Computed values

crystal & symmetry & case & theory & remark & result & measured \\
\hline
rock-salt TiC & Fm-3m & at 12 GPa & PET-OMAD-S (machine-learned potential) & - & bulk elastic modulus 255 GPa & TiC (Fm-3m) at ambient pressure: bulk modulus 240 GPa \\
osbornite (NTi) & - & +2% [111] uniaxial strain & r²SCAN & - & volume 9.6 Å^3/atom & unstrained NTi (Fm-3m): volume 9.51 Å³/atom (diffraction) \\
Cu$_{2}$Al$_{3}$ intermetallic & P$\bar{3}$m1 & (0001) biaxial strain, ε = -1% & GGA-PBEsol & - & (0001) out-of-plane strain 0.412 % & - \\
KZnSb (potassium zinc antimonide) & P$\bar{6}$m2 & (0001) biaxial strain, ε = +3% & GGA-PBEsol & - & total energy per atom referenced to zero strain 17.92 meV atom⁻¹; average in-plane stress (tensile positive) 2.959 GPa & - \\
zinc-blende CdS & F-43m & at 6 GPa & GGA-PBE & - & reciprocal of the direction-averaged inverse hole effective mass 0.298 m0 & CdS (wurtzite, P63mc) at ambient pressure: hole mass 0.8 m_e \\
AlB2-type B$_{2}$Mg & - & - & GGA-PBEsol & - & bulk resistivity × MFP, basal plane 8.357 10⁻¹⁶ Ω m²; out-of-plane (c-axis) ρλ product 10.39 10⁻¹⁶ Ω m²; longitudinal wave speed c$_{L}$ in a polycrystal 10.76 km/s; shear sound speed (polycrystalline) 6.662 km/s; θ$_{D}$^el 1034 K & Debye temperature 1050 K (calorimetric, specific heat) \\
Mo & Im$\bar{3}$m & (001) biaxial strain, ε = -1.6% & PW91 & - & electronic density of states near the Fermi level (within about 0.2 eV) 0.647 states/eV per atom; mean Fermi velocity ⟨v$_{F}$⟩ 7.855 10⁵ m/s; ħω_p (directional average) 8.805 eV; in-plane Drude plasma frequency 8.815 eV; Drude plasma energy ħω_p along the c axis 8.784 eV; ρ × λ (directional average) 5.818 10⁻¹⁶ Ω m² & Mo (Im-3m): product of resistivity and mean free path 6.2 10⁻¹⁶ Ω m² (film, 295 K, by Fuchs' model, Fuchs-Sondheimer fit of resistivity against thickness); unstrained Mo (Im-3m): plasma energy 7.2 eV (295 K, Drude fit), plasma energy 7.5 eV \\
B2 AlRh & - & - & GGA-PBEsol & without LO-TO splitting & highest phonon wavenumber at q = 0 (without LO–TO splitting) 290 cm-1 & - \\